DFT results

DFT (PBEsol) predicts that SnTi2Sr3O9 (P4/mmm) (-0.8% uniaxial deformation along [001]) (remark: doubtful) has a hole effective mass (harmonic mean over directions) of 1.119 mₑ. PET-OMat-S (machine-learned potential) gives NiCo2RuSi8 (Cm) (-1% uniaxial deformation along [001]) a total energy per atom referenced to zero strain of 0.336 meV/atom and a σ (uniaxial, tension positive) of -0.924 GPa. DFT (PBE) gives C15 Co2Hf (+1% uniaxial deformation along [001]) a DOS within ~0.2 eV of E_F of 1.278 states/eV per atom, a degree of spin polarisation around E_F of -44.30 %, a largest local spin magnetic moment μ_spin of 0.767 Bohr magnetons, a total energy per atom referenced to zero strain of 0.721 meV/atom and a σ (uniaxial, tension positive) of 1.857 GPa. Stillinger-Weber (force field) gives Cd2SSe (P-4m2) ((001) plane strained biaxially by -3.6%) a total energy per atom referenced to zero strain of 23.90 meV/atom and a mean biaxial stress (tension positive) of -4.188 GPa. LDA+SOC gives a sheet of WMoTe4 (-2.4% biaxial strain in its plane) an ionization potential of 4.8 eV. GFN1-xTB (tight binding) predicts that Ga6P5As (R3) has a Hill shear modulus of 37.62 GPa, a VRH-averaged elastic modulus E of 95.06 GPa, a C11 of 121.7 GPa, a C12 of 45.28 GPa, a C13 of 31.63 GPa and a C33 of 142.4 GPa. DFT (PBE) gives Al2CuAg (P2/m) a density of states at the Fermi level of 0.322 states/eV per atom, a Fermi velocity averaged over the Fermi surface of 9.066 10⁵ m/s, a Hill shear modulus of 29.06 GPa, a VRH-averaged elastic modulus E of 79.34 GPa, a Hill-averaged Poisson ratio of 0.365 and a polycrystalline longitudinal sound velocity of 4.745 km/s. PBE+D3(BJ) predicts that In2Ga2SSe3 (P3m1) has a theoretical band-gap energy of 0.5 eV. PW91 predicts that IrNiSi (F-43m) has a density of states at the Fermi level of 0.722 states/eV per atom and a Fermi velocity averaged over the Fermi surface of 3.996 10⁵ m/s. PET-OMAD-S (machine-learned potential) predicts that GaInPAs (P3m1) (at a pressure of 2 GPa) has an atomic volume of 23 Å³ per atom. PBE0 predicts that LaScAl2O6 (R32) has a theoretical minimum direct band gap of 6.399 eV. PET-OMAD-S (machine-learned potential) gives SnAg3 (Pm-3m) a lowest q = 0 optical phonon frequency ν_opt (minus sign if imaginary) of 92.48 1/cm. PBE0@PBE predicts that bixbyite yttrium sesquioxide has a theoretical minimum direct band gap of 6.456 eV. When it is measured, the band gap is 5.6 eV (approximate). DFT (PBEsol) predicts that CsLiNb2S6 (R32) has a formation energy from the elements of -0.9 eV atom⁻¹. DFT (PBEsol) gives Na2CoGeO4 (P-3m1) an atomic volume of 12 Å³ per atom. Measurements on Na2CoGeO4 (Pc) find a volume of 13.38 Å³/atom (diffraction). r²SCAN+D3(BJ) gives gamma-copper monoiodide an effective mass of electrons of 0.18 mₑ. In experiments on CuI (F-43m), the electron mass is 0.3 m_e (quoted handbook value). DFT (PBE) predicts that ReWO6 (P4/mmm) has an atomic volume of 14 Å³ per atom. CHGNet 0.3.0 (machine-learned potential) predicts that Ru3O4 (Fd-3m) has an atomic volume of 11 Å³ per atom. MACE-MPA-0 (machine-learned potential) predicts that ZrSrO2Te (P4/mmm) has a Hill shear modulus of 36.20 GPa, a VRH-averaged elastic modulus E of 95.85 GPa, a C11 of 188.2 GPa, a C12 of 98.30 GPa, a C13 of 25.68 GPa and a C33 of 160.6 GPa. HSE06 hybrid DFT gives B4P2AsSb (Cm) a theoretical minimum direct band gap of 1.712 eV. DFT (PBEsol) predicts that NiAlLa2O6 (P4/mmm) (+1% (001) biaxial strain, out-of-plane dimension fixed) has a net spin moment of 0.0 Bohr magnetons per atom. DFT-LDA predicts that hexagonal chromium disilicide has a theoretical minimum direct band gap of 0.503 eV. Experiment gives it a smallest direct gap of 0.67 eV (optical absorption). DFT-LDA gives TiZrN2 (R-3m) a DOS within ~0.2 eV of E_F of 0.403 states/eV per atom and a Fermi velocity averaged over the Fermi surface of 6.561 10⁵ m/s. revPBE predicts that Mg4SnGe (P4/mmm) has a lowest q = 0 optical phonon frequency ν_opt (minus sign if imaginary) of 80.75 1/cm. DFT (PBE) gives PdIrTi2Si4 (Pm) ((001) plane strained biaxially by +3%) a DOS within ~0.2 eV of E_F of 0.582 states/eV per atom, a total energy per atom referenced to zero strain of 9.170 meV/atom and a mean biaxial stress (tension positive) of 2.898 GPa. SevenNet-0 (machine-learned potential) gives zinc aluminate (ZnAl2O4) (Fd-3m) (using the ZnGa2O4 cell parameters) a B_0 of 130 GPa. When unstrained ZnAl2O4 (gahnite, Fd-3m) is measured, the bulk modulus is 208.5 GPa (adiabatic, Brillouin scattering). DFT (PBEsol) gives orthorhombic InS (Pnnm) a lattice constant a of 4.385 Å, a b lattice parameter of 10.68 Å, a c-axis lattice parameter of 3.950 Å, a density of 5.277 g/cc and a mean NN distance of 2.516 Å. In the lab, InS (Pnnm) shows a = 4.443, b = 10.642, c = 3.94 Å (diffraction, on the paper's own axes) and a density of 5.18 g/cm³. HSE06@PBE predicts that GaInO3 II ([0001] axis strained by +1.5%, remaining dimensions unchanged) has a theoretical minimum direct band gap of 3.232 eV. In experiments on unstrained GaInO3 (β-Ga2O3 type, C2/m), the band gap is 3.3 eV (approximate). revPBE gives CsCl-type AlPd (at a pressure of 20 GPa) (remark: without LO-TO splitting) a maximum zone-center phonon frequency (no LO-TO splitting) of 284 1/cm. r2SCAN meta-GGA gives GaInSb2 (P3m1) an atomic volume of 32 Å³ per atom. PET-MAD-S 1.6 (machine-learned potential) gives TiHfPb2O6 (Pmm2) a lowest q = 0 optical phonon frequency ν_opt (minus sign if imaginary) of -45.64 1/cm. r2SCAN meta-GGA predicts that NbHf3O8 (Amm2) (-3% uniaxial deformation along [010]) (remark: doubtful: it includes the strain energy of another functional's geometry) has a total energy per atom referenced to zero strain of 10.70 meV/atom.